First-principles data

With DFT-r2SCAN, we obtain for a sheet of ReWSe4 a density of states N(E) averaged over approximately EF ± 0.2 eV of 0.275 states/eV per atom.

With DFT-PBE, we obtain for lanthanum fluoride (Pnma) (uniaxial strain ε = -0.5% along [100]) an atomic volume of 14.7 Å3/atom. In experiments on unstrained LaF3 (P-3c1), the volume is 13.69 Å³/atom (diffraction).

Calculations on MnGa2PbO6 (P-6m2) with MS2 yield a computed band gap of 0.00 eV.

With PET-OMAD-S+D3(BJ) (machine-learned potential), we obtain for In3Ga2AlAsN5 (P3m1) (at 4 GPa) an atomic volume of 14.2 Å3/atom.

Calculations on Sb4S3Se3 (P2_1/m) ((001) biaxial strain, ε∥ = +1%, ε⊥ = 0) with PBE+D3(BJ) yield a me* of 0.39 m0.

With DFT-PBEsol, we obtain for TiCoSi (P-62m) (+2% uniaxial strain along [1-100], other dimensions held) a computed band gap of 0.00 eV.

With SevenNet-0 (machine-learned potential), we obtain for Mn3Co2Ni (P-3m1) an atomic volume of 12.4 Å3/atom.

With MACE-MPA-0 (machine-learned potential), we obtain for Pb2CoN2 (I4/mmm) (remark: not the ground state; without LO-TO splitting) a highest-frequency Γ mode without LO–TO splitting of 565 cm-1.

With DFT-PBEsol, we obtain for MoPdSi2 (P2_1) an atomic volume of 14.0 Å3/atom.

Calculations on HFeS2 (Cmcm) with DFT-PBEsol yield a mass per unit volume of 3.772 g/cm3, an average nearest-neighbor distance ⟨dNN⟩ of 1.918 angstrom, a unit-cell edge length a of 3.328 angstrom, a lattice parameter b of 14.66 angstrom, a c lattice constant of 4.366 angstrom and a d_avg (S site to first-shell neighbours) of 2.057 angstrom.

With DFT-PBE, we obtain for ZnSnCTe (I2_12_12_1) a formation enthalpy of 0.45 eV/atom.

Calculations on hcp magnesium with DFT-PBEsol yield a unit-cell edge length a of 3.169 angstrom, a c lattice constant of 5.171 angstrom, a mass per unit volume of 1.795 g/cm3, an average nearest-neighbor distance ⟨dNN⟩ of 3.167 angstrom, a minimum distance from Mg to its nearest neighbors of 3.167 angstrom and a longest Mg bond length in the first coordination shell of 3.169 angstrom. As measured, it has a = 3.209, c = 5.211 Å (hP2, 298 K) and a density of 1.74 g/cm³ (hex).

With DFT-PBE, we obtain for ZrC (P63mc) (started as P63mc (form 1)) a computed band gap of 0.57 eV.

Calculations on smithsonite (zinc carbonate) (R-3c) (+1% isotropic strain within the (0001) plane) with DFT-PBEsol yield an out-of-plane strain normal to (0001) of -1.030 %.

Calculations on La4SbBi3 (Pm-3m) with AM05 yield a formation enthalpy of -1.08 eV/atom.

With DFT-PBEsol, we obtain for CoNi2Al3 (P4/mmm) (+1% biaxial strain in the (001) plane) a computed band gap of 0.00 eV.